Simulation summary

Crystal; Symmetry; System; Theory; Remark; Calculated band gap [eV]; measured
(110) NiSc surface; Pm-3m; 17.7 Å film; r2SCAN; -; 0.00; -
(010) NiMnLa2O6 surface; P21/c; 8.1 Å film; HSEsol; -; 2.22; bulk NiMnLa2O6 (P21/c): band gap = 1.4 eV
(111) Ir3Ru surface; Pm-3m; 11.0 Å film; HSE06; -; 0.00; -
(0001) iridium surface; P63/mmc; 11.1 Å film; HSE06; -; 0.00; bulk Ir (phase not stated): band gap = 0 eV (metallic, no gap)
PtZrSe4; C2/m; 2D form, 1 layer; r2SCAN+D3(BJ); -; 0.93; -
Ba2UMnO6; Fm-3m; -; r2SCAN; -; 0.38; -
Ge2ZnO2BrCl; P-1; -; SCAN0; -; 4.35; -
Y5GeTe4; I4/m; -; HSE06; -; 0.00; -
SnAgSb; P3m1; -; HISS; -; 0.00; -
Cu2YbSi2; -; (100) slab, about 8 Å thick, with Au for the outermost Cu; SOGGA; 4f levels left out; 0.00; -
(101) Rh3V2Mg surface; P4/mmm; 10.9 Å film; HSE06; -; 0.00; -
(001) Cu5Pt4 surface; I4/mmm; 5.7 Å film; WC; -; 0.00; -
(11-20) YCaSeS surface; R3m; 4.0 Å film; HISS; -; 0.00; -
CdHg2Se2Te; Cmc21; (100) surface, 6.6 Å film; PBEsol; -; 1.42; -
Cd3MgSSe3; P1; -; HSE12; -; 2.35; -
TlCl2Br; Cm; -; GLLB-SC; -; 3.47; -